Simulation summary

crystal	space group	functional	result	measured
Ni3Sn-type lanthanum trialuminide	P63/mmc, no. 194	HSE	formation energy from the elements -0.53 eV atom⁻¹	formation enthalpy -176 kJ/mol, or -0.456 eV/atom (powder, direct calorimetry)
monoclinic gallium telluride	C2/m, no. 12	GGA-PBEsol	cell parameter a 17.359 Å; b lattice parameter 4.080 Å; unit-cell edge length c 10.443 Å; β 104.29 °	a = 17.404, b = 4.077, c = 10.456 Å (on the paper's own axes)